Calculated properties

| crystal | symmetry | case | functional | average volume per atom [A^3/atom] | expt. |
|---|---|---|---|---|---|
| tetragonal HfO2 | - | -0.8% axial strain in the [110] direction | DFT (r2SCAN) | 10.9 | unstrained HfO2 (P21/c): volume = 11.53 Å³/atom (diffraction) |
| MoZnO4 | I41/a | - | DFT (r2SCAN) | 11.2 | MoZnO4 (P-1): volume = 14.27 Å³/atom (diffraction) |
| Ir3Al | I4/mcm | +1% biaxial strain in the (001) plane | DFT (r2SCAN) | 14.2 | - |
| La3PtPd8 | R-3m | - | TM | 18.9 | - |
| Nb4Hf | C2/m | - | r²SCAN+SOC | 18.8 | - |
| Al5NiCo2 | I4mm | +1.2% axial strain in the [100] direction | DFT (PBEsol) | 12.4 | - |
| Al3B4N6As | R3m | - | DFT (PBEsol) | 8.9 | - |
| C23H25NO4 | P-1 | - | PET-MAD-S 1.6+D3(BJ) (machine-learned potential) | 9.3 | volume = 9.66 Å³/atom (173 K, diffraction) |